Computed values

formula  symmetry  functional  remark  formation energy [eV per atom]  experiment
VNi3Ag2O8  Cc  PBE+U  -  -1.15  -
NbTaCN  Pm  DFT (PBEsol)  -  -0.41  -
HfTi3Se8  P-43m  DFT (PBE)  doubtful: it includes the strain energy of another functional's geometry  -0.86  -
MoWN2Br2  P-6m2  DFT-LDA  doubtful: it includes the strain energy of another functional's geometry  -0.02  -
Ti2WNbO8  Pm  DFT (PBEsol)  -  -2.70  -
NbSrKPO6  F-43m  MACE-MPA-0 (machine-learned potential)  -  -2.34  -
GeCS4  I-4  r2SCAN meta-GGA  -  0.06  -
Ge5C3  P-43m  PET-MAD-S 1.6 (machine-learned potential)  -  0.59  -
FeRuZr3  P63/m  DFT (PBE)  -  0.00  -
TiGeO4  Pmn21  MS2  doubtful: it includes the strain energy of another functional's geometry  -2.54  -
PbGa2MnO6  P-6m2  DFT (PBE)  doubtful: it includes the strain energy of another functional's geometry  -1.18  -
Y4LaAs5  R-3m  DFT (PBE)  -  -1.56  -
In2S3  R-3m  PBE+rVV10L  doubtful: it includes the strain energy of another functional's geometry  -0.58  In2S3 (I41/amd): formation enthalpy = -360 kJ/mol, or -0.74 eV/atom (298 K, thermochemical tables)
PbSiCSn  P3m1  optB86b-vdW  doubtful: it includes the strain energy of another functional's geometry  0.36  -
MoSeTe  P-6m2  PET-OMat-S+D3(BJ) (machine-learned potential)  -  -0.46  -
SnCuO2  P4mm  MACE-MPA-0 (machine-learned potential)  doubtful: it includes the strain energy of another functional's geometry  -0.95  -